First-principles data

We ran DFT (PBEsol) on BaSr2MgP2O [#107] and found that its effective mass of electrons is 0.32 m_e.
When Pb2GeSiP4 [#82] is calculated with PET-OMat-S (machine-learned potential), the wavenumber of the lowest-lying optical phonon at the Brillouin zone centre (negative if imaginary) is 39.61 cm⁻¹.
When Zr3GaN [#63] (-1% [001] uniaxial strain) is calculated with DFT (r2SCAN), the a-axis lattice constant is 3.407 angstrom, the lattice constant b is 11.45 angstrom, the unit-cell parameter c is 8.761 angstrom, the calculated density is 6.948 g cm⁻³, the mean nearest-neighbour (NN) spacing is 2.380 angstrom and the shortest Ga nearest-neighbour distance is 2.803 angstrom.
When CsMnBr3 [#221] is calculated with hybrid DFT (HSE06), the volume per atom is 31.9 Å3/atom. Experimentally, CsMnBr3 (P63/mmc) has a volume of 32.76 Å³/atom (diffraction).
We ran MACE-MPA-0 (machine-learned potential) on BaRhAsO6 [#163] and found that its elastic constant C44 is 29.32 GPa, its VRH Poisson's ratio is 0.331, its vL (polycrystal) is 5.462 km s⁻¹, its shear sound speed (polycrystalline) is 2.743 km s⁻¹ and its Debye temperature from elastic constants is 370.7 K.
We ran DFT (LDA) on Li2Y2SiS6 [Cc] (remark: doubtful: it includes the strain energy of another functional's geometry) and found that its enthalpy of formation is -1.55 eV per atom.
When In3Al2PSb4 [C2] (-1.5% biaxial strain in the (001) plane) is calculated with hybrid DFT (HSE06), the a-axis lattice constant is 13.67 angstrom, the lattice constant b is 6.157 angstrom, the unit-cell parameter c is 9.883 angstrom, the calculated density is 5.095 g cm⁻³, the mean nearest-neighbour (NN) spacing is 2.574 angstrom and the shortest Sb nearest-neighbour distance is 2.660 angstrom.
We ran DFT (PBEsol) on UFeGa5 [P4/mmm] and found that its net magnetization is 0.00 μB/atom.
We ran SevenNet-0 (machine-learned potential) on stannite Ag2ZnSiSe4 [I-42m] and found that its enthalpy of formation is -0.37 eV per atom.
We ran DFT (r2SCAN) on ZrPd2NiSi4 [#6] and found that its volume per atom is 14.9 Å3/atom.
When Au5Bi [P2/m] is calculated with DFT (LDA), the enthalpy of formation is 0.06 eV per atom.
We ran revTPSS on BaHfPb2O6 [#99] and found that its effective mass of electrons is 0.22 m_e.